Computed values

We ran BLYP on rutile TiO2 (space group P42/mnm) and found that its computed VBM–CBM gap is 1.75 eV. As measured, TiO2 (P42/mnm) has a band gap of 3.0 eV (rutile).
When tetragonal potassium niobate (uniaxial strain ε = -1.5% along [110]) is calculated with PBEsol, the computed VBM–CBM gap is 1.58 eV.
We ran HSE06 on ScF3 (scandium fluoride) (space group P-3m1) and found that its computed VBM–CBM gap is 8.21 eV.
When zinc-blende germanium carbide (space group F-43m) (-2.25% biaxial strain in (110), no Poisson relaxation) is calculated with HSE06@PBE, the computed VBM–CBM gap is 2.20 eV.
We ran r2SCAN+rVV10 on epsilon-Cu3Sn (space group Pmmn) (+1.2% biaxial strain in the (001) plane) and found that its computed VBM–CBM gap is 0.00 eV. Experimentally, unstrained Cu3Sn (Cmcm) has a band gap of 0 eV (metallic, no gap).
We ran GLLB-SC on HfZrSe4 (space group P2_1/m) (uniaxial strain ε = -3% along [100]) and found that its computed VBM–CBM gap is 1.46 eV.
We ran HSE06@PBE on Ge5STe4 (space group Cm) (+2.4% biaxial strain in (001), no Poisson relaxation) and found that its computed VBM–CBM gap is 0.74 eV.
We ran SCAN on PdAgAl4 (space group P4/mmm) (same cell size and shape as PdCuAl4) and found that its computed VBM–CBM gap is 0.00 eV.
We ran HSE03 on Bi2Sb2Se3Te3 (space group Cm) (at 4.5 GPa) and found that its computed VBM–CBM gap is 0.26 eV.
We ran LDA on SnGe4Te5 (space group Cm) and found that its computed VBM–CBM gap is 0.35 eV.
We ran GW (G0W0 from LDA) on 3C-silicon carbide (under uniaxial strain of +2.4% in the [001] direction, other dimensions fixed) and found that its computed VBM–CBM gap is 2.15 eV. Experimentally, unstrained SiC (3C, F-43m) has a band gap of 2.2 eV (bulk).
When VFeCoGe (space group F-43m) (uniaxial strain ε = -0.75% along [111]) is calculated with PBEsol, the computed VBM–CBM gap is 0.00 eV.
When CdZnCl2Br2 (space group Cm) ((100) in-plane biaxial strain of +2%) is calculated with LDA, the computed VBM–CBM gap is 2.92 eV.
We ran PBEsol on ZrTiSe4 (space group P2/m) and found that its computed VBM–CBM gap is 0.00 eV.
When MgCdAl4O8 (space group F-43m) is calculated with HSE06@PBE, the computed VBM–CBM gap is 5.29 eV.
When CdHgPBr (space group Pmm2) (pressurized to 2 GPa) is calculated with WC, the computed VBM–CBM gap is 1.00 eV.
When CsCl-type cesium fluoride (space group Pm-3m) is calculated with B3PW91, the computed VBM–CBM gap is 8.49 eV. In experiments on CsF (Fm-3m), the band gap is 9.8 eV (single crystal, direct).
When NaBiO2 (space group C2/c) is calculated with HSE06@PBE, the computed VBM–CBM gap is 1.97 eV.
We ran rev-vdW-DF2 on Hf2VTaSi4 (space group Pmmm) and found that its computed VBM–CBM gap is 0.00 eV.
When SnSiC2 (space group P3m1) ((0001) in-plane biaxial strain of -2.25%) is calculated with PBEsol, the computed VBM–CBM gap is 1.41 eV.
When a sheet of In3Al2GaSe6 (+2.25% biaxial strain in its plane) is calculated with PBE0@PBE, the computed VBM–CBM gap is 2.96 eV.
We ran HSEsol on Al2PAs (space group R3m) and found that its computed VBM–CBM gap is 2.01 eV.
We ran PBEsol on a sheet of Cu2MnBr6 (on the lattice of Cu2ReBr6) (remark: doubtful: the gap is so narrow that the bands may be crossed or inverted) and found that its computed VBM–CBM gap is 0.11 eV.
When TlTi5S8 (space group C2/m) (+1.2% biaxial strain in the (001) plane) is calculated with r2SCAN, the computed VBM–CBM gap is 0.00 eV.
When La2AlGaO6 (space group R-3) (pressurized to 20 GPa) is calculated with PBEsol, the computed VBM–CBM gap is 4.22 eV.
When WMo3S3Te5 (space group Pm) (pressurized to 2 GPa) is calculated with GLLB-SC, the computed VBM–CBM gap is 0.98 eV.
When Cs2CaH2Cl2 (space group P4/mmm) is calculated with LDA, the computed VBM–CBM gap is 3.47 eV.
We ran HSE06@PBE on HgBr (mercurous bromide) (space group I4/mmm) (uniaxial strain ε = -0.8% along [100]) and found that its computed VBM–CBM gap is 2.69 eV.
We ran PBE on YIn3Te4 (space group I422) and found that its computed VBM–CBM gap is 0.00 eV.
We ran HSE06@PBE on defect chalcopyrite ZnGa2S4 (space group I-4) and found that its computed VBM–CBM gap is 3.47 eV.
We ran PBEsol on AlGaPAs (space group Pmc21) (+1.2% shear strain between [001] and [010]) (remark: doubtful: the k-points may have missed a band edge, or a crossing of bands) and found that its computed VBM–CBM gap is 1.02 eV.
We ran HSE06 on Hf2ZrTiO8 (space group Cm) and found that its computed VBM–CBM gap is 3.58 eV.